Calculated properties

In the lab, MgSiN2 (Pna21) shows a mean speed of sound of 6.65 km/s (polycrystal). Within DFT-r2SCAN, orthorhombic magnesium silicon nitride (Pna2₁) is found to have an average sound velocity vm of 6.65 km s⁻¹, a highest acoustic velocity v_max over all propagation directions of 10.96 km s⁻¹, a lowest elastic wave velocity along any direction of 5.22 km s⁻¹, a Zac (polycrystalline) of 32.6 MRayl and an amorphous limit of the lattice thermal conductivity at 300 K from the Cahill model of 1.63 W/m-K.
Within the Bethe-Salpeter equation (on r2SCAN's bands), Al₄Bi₂O₉ (Pbam) is found to have an Eb^BSE (lowest singlet exciton) of 0.437 eV, an energy of the lowest singlet exciton relative to the lowest triplet of 198.8 meV and an energy spacing from the lowest singlet exciton (S1) to the first nondark one of 278 meV.
GaW₂C (P6₃/mmc) was studied in DFT-r2SCAN, where its modulus of rigidity equals 99 GPa and its Young's modulus of elasticity equals 259 GPa.
The (101) face of calcium scandate (CaSc₂O₄) (Pnma) was studied in DFT-r2SCAN, where its surface energy γ equals 1.50 J/m^2.
TaV2N3 (C2/m) was studied in DFT-r2SCAN, where its maximum local moment m_max equals 1.61 μB, its saturation magnetisation μ_0M_s equals 0.00 T and its E(lowest non-FM order) − E(FM) equals -226 meV per magnetic atom.
Ta₂CoMg₂O₈ (C2/c) was studied in HSE06, on the structure from r2SCAN, of the electrons alone, at long wavelengths, where its birefringence equals 0.074 and its refractive index n equals 1.975.
GaInMgTe₄ (I4̄) (temperature: 300, mass of: Mg, mass: 114.8) was studied in Boltzmann equation in r2SCAN, with Mg's mass set to 114.8, where its relative coherence contribution to the lattice thermal conductivity at 300 K (BTE, r2SCAN, one element's mass changed) equals 1.00 %, its Γ_4ph/Γ_total of heat-carrying phonons at 300 K (r2SCAN, BTE, mass of one element changed) equals 9.0 %, its mean free path above which phonons carry half of the heat at 300 K (Boltzmann transport equation, r²SCAN, altered mass for one element) equals 78.1 nm, its lattice thermal conductivity along the a axis at 300 K from the Boltzmann transport equation in r2SCAN with the atomic mass of one element changed equals 3.12 W/m-K, its b-axis lattice thermal conductivity at 300 K (BTE, r2SCAN) with the atomic mass of one element changed equals 3.12 W/m-K and its κL along c at 300 K (r2SCAN BTE, mass of one atomic species changed) equals 3.33 W/m-K.
SnFe₂Cu₆S₈ (P4̄m2) was studied in DFT-r2SCAN, where its formation energy per atom equals -0.45 eV atom⁻¹.
CrVAs₂ (Pmc2₁) was studied in DFT-r2SCAN, where its formation energy per atom equals -0.53 eV atom⁻¹.
ZnZrHf₂N (Cmcm) was studied in Ziman's formula (on r2SCAN's electron-phonon coupling, with PBEsol's spin-orbit correction), where its d ln ρe-ph/dT at T = 300 K (r2SCAN, SOC-corrected where applicable) equals 0.369 % per K.
Within DFT-r2SCAN, SnGaLa (Cmcm) is found to have a spectral bandwidth of optical hyperbolicity of 0.00 eV, a C* (CIE L*C*h) of 4, a CIELAB lightness of 74, an a* (CIE 1976 L*a*b*) of 3, a colour coordinate b* of -2.5 and a minimum principal-axis plasma energy ħω_p,min of 2.05 eV.
MgK₂O₂ (Ibam) was studied in DD-r2SCANH, where its offset of the lowest direct gap above the band gap computed with DD-r²SCANH equals 0.38 eV.
Within r2SCAN with the gap of HSE06, with independent particles, Fe₂Sr₃O₅ (Immm) is found to have a film extinction coefficient at 248 nm of 1.18 and a n (film, λ = 248 nm) of 2.46.
Within DFT-r2SCAN, NbZrN (P4/nmm) is found to have a calculated density of 7.59 g/cm³, an energy above the convex hull of competing phases of 41 meV per atom and a density of states at the Fermi level of 0.46 per eV per atom.
Within DFT-PBEsol, SnZrO₄ (P2/c) is found to have a total magnetic moment per atom of 0.00 Bohr magnetons per atom.
Within r2SCAN+rVV10, Sn₃Te₂Se (P3̄m1) is found to have a V/N of 29.9 Å³/atom.
AlV₈C₄ (C2/m) was studied in DFT-r2SCAN, where its V/N equals 11.2 Å³/atom.
Within DFT-r2SCAN, NbHf₄N₅ (I4/m) is found to have a calculated density of 12.72 g/cm³, an energy above the convex hull of competing phases of 47 meV per atom, an E_coh of 7.34 eV atom⁻¹ and a density of states at the Fermi level of 0.22 per eV per atom.
CdRb₂GeTe₄ (I4̄2m) was studied in Boltzmann equation in r2SCAN, where its fractional contribution of intermode tunnelling to κph at T = 300 K from the phonon Boltzmann equation in r2SCAN equals 10.26 %, its r2SCAN anisotropy ratio (max/min) of the lattice thermal conductivity κL at 300 K equals 2.31, its r2SCAN phonon thermal conductivity κph in the direction of poorest heat conduction at 300 K equals 0.52 W/m-K, its mean fractional phonon linewidth ⟨Γ/ω⟩ at T = 300 K from r²SCAN equals 3.2 % and its orientation-averaged phonon thermal conductivity at 300 K from r²SCAN Boltzmann transport calculations equals 0.74 W/m-K.
Within r2SCAN+rVV10, BeCdTe₂ (Pna2₁) is found to have a bulk modulus B of 51 GPa.
Measurements on SrSiN2 (P21/c) find a band gap of 4.2 eV (powder, diffuse reflectance). SrSiN₂ (P2₁/c) was studied in DFT-HSE06, where its theoretical energy gap equals 4.07 eV.
Within r2SCAN+rVV10, the (101̄1) face of TaCu₃Te₃S (R3m) is found to have a surface energy γ of 0.56 J/m^2.
Within r2SCAN+U, Ni₅ZrO₁₀B₂ (Pmc2₁) is found to have a frequency of the lowest-lying optic mode at the zone centre of 66 cm^-1.
GaCuTeS (I2₁2₁2₁) was studied in DFT-r2SCAN, where its calculated density equals 5.35 g/cm³ and its E_coh equals 3.45 eV atom⁻¹.